Calculated properties

Crystal, Symmetry, System, Functional, Result, measured
GaInAsSb, "Pmm2, #25", -, DFT-PBE, unit cell dimension a 4.369 Å; b-axis length 4.384 Å; length of lattice vector c 12.45 Å; density ρ 5.309 g/cm3; ⟨dNN⟩ 2.657 Å, -
NiNaKF4, "Fmm2, #42", "(110) biaxial strain, ε = -2%", DFT (r2SCAN), unit cell dimension a 5.461 Å; b-axis length 5.675 Å; length of lattice vector c 12.15 Å; density ρ 3.470 g/cm3; ⟨dNN⟩ 2.077 Å; min. K–1NN distance 2.398 Å, -
NbTaO4, "P21/c, #14", "(100) biaxial strain, ε = +2.4%", DFT (r2SCAN), unit cell dimension a 5.646 Å; b-axis length 5.063 Å; length of lattice vector c 5.864 Å; density ρ 7.744 g/cm3; ⟨dNN⟩ 2.034 Å; min. Nb–1NN distance 2.038 Å, -
Si5C7, "Amm2, #38", -, r2SCAN+rVV10, unit cell dimension a 6.822 Å; b-axis length 2.847 Å; length of lattice vector c 16.44 Å; density ρ 2.335 g/cm3; ⟨dNN⟩ 1.605 Å; min. C–1NN distance 1.452 Å, -
SrHg2Si2, Imm2, -, DFT-PBE, unit cell dimension a 4.062 Å; b-axis length 5.231 Å; length of lattice vector c 11.26 Å; density ρ 7.568 g/cm3; ⟨dNN⟩ 2.714 Å; min. Si–1NN distance 2.452 Å, -
AgNi2Mn3P3, "Amm2, #38", -, DFT-PBEsol, unit cell dimension a 3.426 Å; b-axis length 10.01 Å; length of lattice vector c 6.288 Å; density ρ 7.438 g/cm3; ⟨dNN⟩ 2.253 Å; min. Ag–1NN distance 2.390 Å, -
LaInN2, P4/mmm, at 6 GPa, DFT (r2SCAN), unit cell dimension a 3.533 Å; length of lattice vector c 4.926 Å; density ρ 7.610 g/cm3; ⟨dNN⟩ 2.463 Å; min. In–1NN distance 2.463 Å; longest center-to-vertex distance in the In coordination polyhedron 2.498 Å, -
Zn3CdS2Se2, "Cmm2, #35", "(100) biaxial strain, ε = +1.6%", DFT-PBE, unit cell dimension a 7.947 Å; b-axis length 8.214 Å; length of lattice vector c 5.793 Å; density ρ 4.661 g/cm3; ⟨dNN⟩ 2.446 Å; min. Zn–1NN distance 2.399 Å, -
Ru4GeSi3, R3, -, DFT (r2SCAN), unit cell dimension a 6.685 Å; length of lattice vector c 8.293 Å; density ρ 8.710 g/cm3; ⟨dNN⟩ 2.397 Å; min. Si–1NN distance 2.388 Å; longest center-to-vertex distance in the Si coordination polyhedron 2.985 Å, -
Nb5N6, "P63/mcm, #193", -, DFT (r2SCAN), unit cell dimension a 5.209 Å; length of lattice vector c 10.41 Å; density ρ 7.450 g/cm3; ⟨dNN⟩ 2.149 Å, "a = 5.193, c = 10.38 Å (diffraction)"
TiZrHfTe6, "P3m1, #156", "(0001) biaxial strain, ε = +1.5%", PBE+D3(BJ), unit cell dimension a 3.873 Å; length of lattice vector c 19.31 Å; density ρ 7.172 g/cm3; ⟨dNN⟩ 2.846 Å; min. Hf–1NN distance 2.868 Å; longest center-to-vertex distance in the Hf coordination polyhedron 2.868 Å, -
PbBaPI, "Pmm2, #25", external pressure of 1.5 GPa, DFT-PBE, unit cell dimension a 4.262 Å; b-axis length 5.075 Å; length of lattice vector c 8.322 Å; density ρ 4.634 g/cm3; ⟨dNN⟩ 2.948 Å; min. P–1NN distance 2.713 Å, -
Ti3SiO8, "Cmmm, #65", -, DFT-PBEsol, unit cell dimension a 6.340 Å; b-axis length 6.361 Å; length of lattice vector c 5.778 Å; density ρ 4.272 g/cm3; ⟨dNN⟩ 1.858 Å; min. O–1NN distance 1.788 Å, -
Sn2STe, "Cm, #8", -, DFT-PBEsol, unit cell dimension a 7.383 Å; b-axis length 4.262 Å; length of lattice vector c 7.317 Å; density ρ 6.082 g/cm3; ⟨dNN⟩ 2.943 Å; β (conventional cell) 109.6 deg, -
NbTaHf2C4, "P2/m, #10", -, DFT-PBEsol, unit cell dimension a 5.529 Å; b-axis length 3.192 Å; length of lattice vector c 5.544 Å; density ρ 12.22 g/cm3; ⟨dNN⟩ 2.245 Å, -
CoAl4, Ccce, -, DFT-PBEsol, unit cell dimension a 5.446 Å; b-axis length 10.88 Å; length of lattice vector c 5.456 Å; density ρ 3.428 g/cm3; ⟨dNN⟩ 2.384 Å, -